crystal	space group	lab value	functional	remark	magnetization M [μ_B/atom]
hexagonal close-packed Tm	-	saturation moment per atom = 7.14 μB (low-temperature saturation magnetization)	BEEF-vdW	4f moments left out	0.00
rhodochrosite (MnCO3)	-	-	DFT-LDA	in its own antiferromagnetic order	0.00
GdAg2	#139	-	HSE	in its own antiferromagnetic order	0.00
BaV6O11	#194	-	MS2	-	0.56
hexagonal Fe2P	-	saturation moment per atom = 0.98 μB (single crystal, 4.2 K, magnetization along the principal axes)	revPBE+D3	-	0.95
D022 VNi3	-	-	BLYP	-	0.00
Ni31Si12	#150	-	r²SCAN	-	0.00
C15 LaRu2	-	-	PBE0	-	0.00